DFT results

Q: What does r2SCAN meta-GGA give for a neutral titanium monovacancy (site 3 of 3) in Ti7TaC4 (R3m) (24-atom cell)?
A: The D(E) averaged from about 0.4 eV below to about 0.4 eV above EF is 0.555 states/eV per atom.

Q: What does HSE06 hybrid DFT give for a gallium-on-tungsten substitution (site 2 of 3) in NbW3Se4Te4 (P3m1) (1 in 9)?
A: The D(E) averaged from about 0.4 eV below to about 0.4 eV above EF is 0.310 states/eV per atom.

Task: estimate the DFT-LDA result for Mo3AsP2 (R32).
Answer: D(E) averaged from about 0.4 eV below to about 0.4 eV above EF 0.449 states/eV per atom

Q: What does DFT (PBEsol) give for MnPt5P (P4/mmm)?
A: The D(E) averaged from about 0.4 eV below to about 0.4 eV above EF is 0.470 states/eV per atom, the spin polarization near the Fermi level is 38.45 %, the largest atomic spin magnetic moment is 3.849 μB and the orbital magnetic moment μL of the most magnetic species is 0.018 μB.
In experiments on it, the ordered moment is 3.051 μB (for Mn, 9 K, powder neutron diffraction).

Task: estimate the DFT-LDA result for a germanium-on-antimony substitution (5-fold site) in CuTi2Sb3 (P-4m2) (1 in 12).
Answer: D(E) averaged from about 0.4 eV below to about 0.4 eV above EF 0.708 states/eV per atom

Q: What does DFT-LDA give for ordered Ta0.5Nb1.5C (Pmn2_1)?
A: The D(E) averaged from about 0.4 eV below to about 0.4 eV above EF is 0.417 states/eV per atom.

Task: estimate the HSE06 hybrid DFT result for a platinum-on-tantalum substitution in TaS2 (R-3m) (25% Pt).
Answer: D(E) averaged from about 0.4 eV below to about 0.4 eV above EF 0.323 states/eV per atom

Task: estimate the WC result for Sc3Ru2Ni (P4/mmm).
Answer: D(E) averaged from about 0.4 eV below to about 0.4 eV above EF 0.576 states/eV per atom

Task: estimate the r²SCAN+D3(BJ) result for ordered Hf0.75Zr0.25S1.75Te0.25 (P3m1) (remark: doubtful).
Answer: D(E) averaged from about 0.4 eV below to about 0.4 eV above EF 0.161 states/eV per atom

Task: estimate the optPBE-vdW result for Ca2ScAg3 (P4/mmm).
Answer: D(E) averaged from about 0.4 eV below to about 0.4 eV above EF 0.766 states/eV per atom

Q: What does r2SCAN meta-GGA give for a neutral hafnium monovacancy (site 1 of 3) in Hf3Zr4CN6 (P1) (28-atom cell)?
A: The D(E) averaged from about 0.4 eV below to about 0.4 eV above EF is 0.241 states/eV per atom.

Task: estimate the AM05 result for a neutral aluminum monovacancy (13-fold site) in Ir3Al4 (R-3m) (28-atom cell).
Answer: D(E) averaged from about 0.4 eV below to about 0.4 eV above EF 0.427 states/eV per atom

Task: estimate the HSE06 hybrid DFT result for neutral antisite aluminum on the copper sublattice (site 2 of 2) in TiCu6Al6 (C2/m) (26-atom cell).
Answer: D(E) averaged from about 0.4 eV below to about 0.4 eV above EF 0.230 states/eV per atom

Task: estimate the r²SCAN+rVV10 result for Mg6FePd5In2 (C2/m) (far pair).
Answer: D(E) averaged from about 0.4 eV below to about 0.4 eV above EF 0.375 states/eV per atom, spin polarization near the Fermi level -7.45 %, cell spin magnetic moment 4.956 μB and largest atomic spin magnetic moment 2.841 μB

Q: What does BLYP give for Au7Ag2In2 (C2/m)?
A: The D(E) averaged from about 0.4 eV below to about 0.4 eV above EF is 0.283 states/eV per atom.

Task: estimate the mBEEF result for a neutral zirconium monovacancy in ZrTi2VN4 (F222) (32-atom cell).
Answer: D(E) averaged from about 0.4 eV below to about 0.4 eV above EF 0.293 states/eV per atom, cell spin magnetic moment 0.001 μB and largest atomic spin magnetic moment 2.011 μB